Computed values

With r²SCAN+rVV10, we obtain for As$_2$O$_3$ (arsenic(III) oxide) in Fdd2 a volume of 16 Å^3/atom. In experiments on As2O3 (P21/c), the volume is 16.56 Å³/atom (diffraction).
With r2SCAN, we obtain for KDy$_2$NiO$_5$ in C2/m a volume of 13 Å^3/atom.
Calculations on La2TeS3 in Pma2 with r²SCAN+rVV10 yield a volume of 25 Å^3/atom.
With PBE, we obtain for BiSBr (bismuth sulfide bromide) in Pnma a volume of 32 Å^3/atom.
Calculations on K$_2$NaLaSb$_2$ in P$\bar{4}$m2 with r2SCAN yield a volume of 39 Å^3/atom.
With r²SCAN+U, we obtain for LiCoAlF$_6$ in P4$_2$nm a volume of 10 Å^3/atom.
With r2SCAN, we obtain for KCdAu3(CN)6 in C2 a volume of 20 Å^3/atom. In experiments on KCdAu3(CN)6 (P312), the volume is 19.53 Å³/atom (205 K, diffraction).
With r²SCAN+rVV10, we obtain for FeCr(BO3)2 in P21/c a volume of 9 Å^3/atom.
With r²SCAN+D4, we obtain for Cl4O3 in P-1 a volume of 21 Å^3/atom.
Calculations on Ca$_4$Ta$_2$O$_9$ in P3 with r2SCAN yield a volume of 13 Å^3/atom.
Calculations on AuCl in Cmme with r²SCAN+rVV10 yield a volume of 24 Å^3/atom.
Calculations on Rh2IrPt in P-3m1 with r2SCAN yield a volume of 14 Å^3/atom.
Calculations on TbAlS$_3$ in R3m with r²SCAN+rVV10 yield a volume of 23 Å^3/atom.
With vdW-DF-cx, we obtain for La$_2$PtI$_2$ in P$\bar{3}$m1 a volume of 34 Å^3/atom.
Calculations on Co$_2$PdInSe$_4$ in P$\bar{4}$2m with r2SCAN yield a volume of 23 Å^3/atom.
With r²SCAN+U, we obtain for LiFeMoO$_4$Cl in P2$_1$/m a volume of 15 Å^3/atom. Experiment gives it a volume of 15.05 Å³/atom (diffraction).
With r²SCAN+rVV10, we obtain for Rb$_2$Te (rubidium telluride) in P$\bar{6}$2m a volume of 45 Å^3/atom.
With PBE, we obtain for TbMgCu in P$\bar{6}$2m a volume of 22 Å^3/atom.
With r²SCAN+rVV10, we obtain for K2CuAuCl6 in P21/c a volume of 25 Å^3/atom.
Calculations on ZnBe2N2 in Pnma with r2SCAN yield a volume of 8 Å^3/atom.
With r²SCAN+U, we obtain for CrO (chromium monoxide) in Pm$\bar{3}$m a volume of 11 Å^3/atom.
With r2SCAN, we obtain for K$_2$S$_2$O$_7$ (potassium disulfate) in P1 a volume of 16 Å^3/atom. Measurements on K2S2O7 (C2/c) find a volume of 14.95 Å³/atom (diffraction).
Calculations on KCuSe in P6$_3$/mmc with r2SCAN yield a volume of 24 Å^3/atom. When it is measured, the volume is 24.06 Å³/atom (diffraction).
Calculations on BaLuCuSe$_3$ in Cmcm with r2SCAN yield a volume of 25 Å^3/atom.
With r2SCAN, we obtain for CaIn4 in I4/mmm a volume of 28 Å^3/atom.
Calculations on K$_2$CuNbSe$_4$ in Fddd with r²SCANh yield a volume of 30 Å^3/atom.
Calculations on PaPS in P4/nmm with r²SCAN+rVV10 yield a volume of 19 Å^3/atom.
Calculations on CsSeF$_7$ in R3 with r2SCAN yield a volume of 18 Å^3/atom.
Calculations on Mg2BeAs2 in P-4m2 with r2SCAN yield a volume of 20 Å^3/atom.
Calculations on BaCdOSe in P6$_3$mc with r²SCAN+rVV10 yield a volume of 25 Å^3/atom.
With r2SCAN, we obtain for Ca4La2Ru in C2/m a volume of 38 Å^3/atom.
With r²SCAN+U, we obtain for Ag3CrO4 in Amm2 a volume of 15 Å^3/atom.